Simulation summary

compound  space group  system  functional  mean atomic volume [A^3/atom]  experimental value
vacancy-ordered double perovskite Rb2TeCl6  -  -  rSCAN  30.0  volume = 29.77 Å³/atom (diffraction)
NaBiHfTiO6  F-43m  -  r2SCAN meta-GGA  12.5  -
WMoSe2Te2  P3m1  +0.75% biaxial strain in the (0001) plane  PET-MAD-S 1.6+D3(BJ) (machine-learned potential)  23.1  -
NiCoB2  Pmn2_1, no. 31  -  DFT (PBEsol)  7.7  -
ordered PtGe0.5Si0.5  Pmn2_1, no. 31  ε_[010] = -0.75%, uniaxial  PET-OMat-S (machine-learned potential)  16.0  -
MgCuZn  Imma  -0.8% biaxial strain in the (001) plane  DFT (PBEsol)  14.6  -
CsCrFe4O7  Cmc21  -  PBE+U  13.2  -
rock-salt VN  Fm-3m, no. 225  -  PW91  8.8  volume = 8.79 Å³/atom (diffraction)
LaAgV2O6  P4/mmm, no. 123  at a pressure of 8 GPa  DFT (PBE)  11.0  -
ordered Sn0.5Si0.5C  P6_3mc, no. 186  P3m1 ordered phase, 50% dissimilar pairs  DFT (PBEsol)  13.0  -
Pb2ZrHfO6  I4mm, no. 107  -  MACE-MPA-0 (machine-learned potential)  14.9  -
Hf2CN  P2/m, no. 10  -  DFT (PBE)  12.2  -
ZrPt3Si3Ge  Pm, no. 6  -  DFT (PBE)  16.4  -
ordered Sc0.5Ga0.5N  P4/mmm, no. 123  -  WC  10.5  -
ScGa3O6  Cm  -  r2SCAN meta-GGA  10.6  -
NdRh3C  Pm-3m  +1.5% biaxial strain in the (001) plane  r2SCAN meta-GGA  15.1  -
TiWTe8  P422, no. 89  -  DFT (PBEsol)  28.0  -
NiAs-type AuSn  -  -  DFT (PBE)  23.9  volume = 22.35 Å³/atom (diffraction)
HfNiSi2  Pmn2_1, no. 31  ε_[100] = -0.75%, uniaxial  MACE-MPA-0 (machine-learned potential)  14.0  -
CuSbSe2  P21/m  -  PBE+D3(BJ)  22.6  -
Rb2GeSnIBr5  Pmmm, no. 47  -  DFT (PBEsol)  36.3  -
NiSi  Pmmn, no. 59  -  r2SCAN meta-GGA  11.3  NiSi (Pnma): volume = 12.09 Å³/atom (diffraction)
B2AsSb  P3m1  -0.8% biaxial strain in the (0001) plane  DFT (PBEsol)  15.5  -
NaCl-type BaSe  -  (001) in-plane biaxial strain of -0.75%  PBE+D3(BJ)  35.4  unstrained BaSe (Fm-3m): volume = 35.94 Å³/atom (diffraction)
alpha-quartz SiO2  P3221  -0.75% biaxial strain in the (11-20) plane  DFT (PBEsol)  12.6  unstrained SiO2 (P3221): volume = 13.03 Å³/atom (diffraction)
A15 Ta3Au  -  (110) in-plane biaxial strain of +1.5%  DFT (PBEsol)  17.6  unstrained Ta3Au (Pm-3n): volume = 17.78 Å³/atom (diffraction)
Si3GeN4SeO  P1  P1 order with 38% unlike pairs  DFT (PBEsol)  13.1  -
GeSb2Te4  I-4m2  at 1 GPa  DFT (PBE)  31.4  -
Cd2ZnTe3  Imm2, no. 44  -  SevenNet-0+D3(BJ) (machine-learned potential)  32.4  -
Pb3GeSn2  P3m1, no. 156  -  SCAN  35.8  -
3C-BaRuO3  -  -  DFT (PBE)  13.2  BaRuO3 (R-3m): volume = 13.78 Å³/atom (diffraction)
orthorhombic ZnGeN2  Pna2_1, no. 33  (010) in-plane biaxial strain of -1.2%  SevenNet-0 (machine-learned potential)  11.6  unstrained ZnGeN2 (Pna21): volume = 11.40 Å³/atom (diffraction)